First-principles data

Calculations on ZnHgS2 in P3m1 (biaxial ε∥ = +1.6%, (0001) plane) with GLLB-SC yield a calculated direct band gap of 1.141 eV.
Calculations on tetragonal perovskite TiPbO3 with GW (G0W0@PBE) yield a calculated direct band gap of 4.540 eV.
With hybrid DFT (HSE06), we obtain for CuCl in F-43m (lattice fixed to that of CuBr) a calculated direct band gap of 2.206 eV. Measurements on unstrained CuCl (F-43m) find a band gap of 3.4 eV.
Calculations on SnSiO4 in P-6m2 with hybrid DFT (HSE06) yield a calculated direct band gap of 4.879 eV.